Simulation summary

formula	symmetry	case	measured	method	remark	result
CH4N2Te	Pnma	-	-	r²SCAN+D3(BJ)-ATM+SOC	doubtful	directionally averaged hole effective mass (harmonic mean) 2.121 mₑ
ScBa3O	Pm-3m, #221	-	-	TM	-	near-Fermi-level density of states (DOS, window half-width ≈ 0.2 eV) 1.703 states/eV per atom
Ga2In2PSb3	P3m1, #156	biaxially strained by -2.4% in the (0001) plane	-	DFT (PBEsol)	-	strain energy 11.22 meV per atom; mean in-plane normal stress in the tension-positive convention -2.531 GPa
C18H12N4	P-1, #2	-	-	vdW-DF2	doubtful	directionally averaged hole effective mass (harmonic mean) 0.934 mₑ
Ti6AlPb	P-6m2	-	-	DFT (r2SCAN)	-	E_f -0.20 eV/atom
AlPt3Fe2	Cmmm, #65	spins antiparallel between neighbouring (100) planes	-	DFT (PBEsol)	-	cell volume per atom 13.6 Å^3/atom
bismuth niobate (BiNbO4)	P2/c, #13	-	-	DFT (PBEsol)	-	modulus of rigidity (Hill average) 56.45 GPa; Hill-averaged Young's modulus 148.9 GPa; polycrystalline Poisson's ratio ν (Hill average) 0.319; longitudinal sound velocity v_l (polycrystalline) 5.234 km/s; S-wave velocity of the polycrystalline material 2.697 km/s
pyrite platinum diphosphide	-	-	-	PET-OMat-S (machine-learned potential)	-	E_f -0.70 eV/atom
NbNO2F6	C2/m, #12	at 1.5 gigapascals	-	r²SCAN+D3(BJ)	doubtful	theoretical energy gap 4.27 eV
AlNi2Mg	P6_3/mmc, #194	-	-	DFT (r2SCAN)	-	cell volume per atom 13.8 Å^3/atom
VBr3	C2/m	spins ferromagnetic	-	SOGGA11	-	theoretical energy gap 0.00 eV
calcite-type cadmium carbonate	-	-	volume 11.39 Å³/atom (diffraction)	vdW-DF2	-	cell volume per atom 12.5 Å^3/atom
InPt2Ti2Sb	I-42d, #122	-	-	DFT (r2SCAN)	-	directionally averaged hole effective mass (harmonic mean) 0.750 mₑ
Bi2S3	P21/c	-	Bi2S3 (Pnma): electron mass 0.76 m_e (polycrystal, 3.4e+19 carriers per cm³, 295 K)	rev-vdW-DF2	doubtful: it relaxed to a cell whose proportions differ from the given one's by over 8%	CBM effective mass 0.15 mₑ
CdCs4As2	R-3m, #166	-	-	PET-OMAD-S+D3(BJ) (machine-learned potential)	-	single-crystal elastic constant C44 4.16 GPa; polycrystalline Poisson's ratio ν (Hill average) 0.324; longitudinal sound velocity v_l (polycrystalline) 2.254 km/s; S-wave velocity of the polycrystalline material 1.149 km/s; Debye temperature (elastic) 109.5 K
Bi2Al3AgSe2	P-4m2, #115	at 1 gigapascals	-	MS-PBEl	-	cell volume per atom 28.2 Å^3/atom
AlGa3BSb5	R3m, #160	biaxially strained by +2% in the (0001) plane	-	DFT (r2SCAN)	-	out-of-plane strain normal to (0001) -0.852 %
C2N4O4S3	C2/c	at 3 GPa	-	rVV10	-	directionally averaged hole effective mass (harmonic mean) 2.329 mₑ
InHg2CuS4	Cm, #8	-	-	PET-MAD-S 1.6 (machine-learned potential)	-	bulk elastic modulus 58 GPa
AgCu2	I4/mmm, #139	-	-	DFT (PBEsol)	-	Debye temperature (elastic) 286.1 K
MnInCu2Se4	I-42m, #121	-	-	DFT (LDA)	-	total magnetic moment per atom 0.50 Bohr magnetons per atom
C15 Fe2La	-	-	-	DFT (r2SCAN)	-	bulk elastic modulus 79 GPa
TiZrN2	C2/m, #12	uniaxial [100] strain of -4.5%	-	DFT (r2SCAN)	-	theoretical energy gap 0.00 eV
Ta2NiSi2	P4/mbm	-	-	optB88-vdW	-	cell volume per atom 14.5 Å^3/atom